| compound | space group | theory | V/N [Å³ per atom] | experiment |
|---|---|---|---|---|
| MnAlSi | P4/nmm | r²SCAN | 11.9 | - |
| triclinic PdHf₂O₅ | No. 2 | r²SCAN | 11.8 | - |
| monoclinic Ba₂Cu₂Se₃ | No. 11 | r²SCAN | 26.0 | - |
| monoclinic HfZr₂C | No. 8 | r²SCAN | 18.4 | - |
| LiFeO2 | Fdd2 | HSE | 12.8 | - |
| monoclinic BiGa₃O₆ | No. 15 | r2SCAN+rVV10 | 11.9 | - |
| NiPtS2 | P4/mbm | r2SCAN+rVV10 | 16.1 | - |
| tetragonal MgFe₂Ir₄Al | No. 141 | r²SCAN | 13.7 | - |
| monoclinic Bi₂Se₃ | No. 11 | r2SCAN+rVV10 | 30.6 | Bi2Se3 (R-3m): volume 28.38 Å³/atom (diffraction) |
| orthorhombic Mn₂CoRh | No. 71 | r²SCAN | 13.1 | - |
| rhombohedral Li₂HfTeO₆ | No. 146 | r2SCAN+rVV10 | 10.5 | - |
| monoclinic Sb₃S₄ | No. 14 | r2SCAN+rVV10 | 25.8 | - |
| CrWF7 | C2/c | r2SCAN+U+rVV10 | 14.4 | - |
| monoclinic SiCO₄ | No. 5 | r2SCAN+rVV10 | 13.8 | - |
| orthorhombic MgTa₂N₄ | No. 19 | r²SCAN | 12.2 | - |
| MgReN3 | C2/c | r²SCAN | 22.1 | - |
| hexagonal V₂MoS₆ | No. 194 | r2SCAN+rVV10 | 17.8 | - |
| monoclinic CoGe | No. 12 | r²SCAN | 13.5 | - |
| Li2BeO2 | P2 | r²SCAN | 7.9 | - |
| BaTi2Se5 | P-3m1 | r²SCAN | 25.0 | - |
| triclinic Bi₂IrO₅ | No. 1 | r2SCAN+rVV10 | 13.8 | - |
| MnCuAl | Imma | r²SCAN | 13.8 | - |
| hexagonal BaIn₂RuO₆ | No. 194 | r²SCAN | 15.3 | - |
| cubic CdTi₂S₄ | No. 227 | r²SCAN | 20.5 | - |